CsCuBr3 (C2221): calculated and measured properties

### Volume
| source | value | notes |
|---|---|---|
| measured | 30.98 Å³/atom | diffraction |
| PET-OMAD-S (machine-learned potential) | 29.37 Å³/atom | calculated |
| r2SCAN | 31.38 Å³/atom | calculated |
| MACE-MPA-0 (machine-learned potential) | 34.47 Å³/atom | calculated |
| r2SCAN+U+rVV10 | 29.96 Å³/atom | calculated |
| PBEsol | 29.55 Å³/atom | calculated |
| r2SCAN+rVV10 | 29.8 Å³/atom | calculated |

### Band gap
| source | value | notes |
|---|---|---|
| measured | 1.8 eV | orthorhombic, face-sharing octahedral dimers, powder, 300 K, diffuse reflectance UV-Vis |
| r2SCAN+rVV10 | 0.51 eV | calculated |
| r2SCAN | 0.34 eV | calculated |
| PBE0 | 1.24 eV | calculated |
| HSE06 | 1.80 eV | calculated |
| rSCAN | 0.29 eV | calculated |
| PBEsol | 0.25 eV | calculated |
| PBE | 0.27 eV | calculated |
| r2SCAN+U+rVV10 | 0.76 eV | calculated |
| PBE+D4 | 0.28 eV | calculated |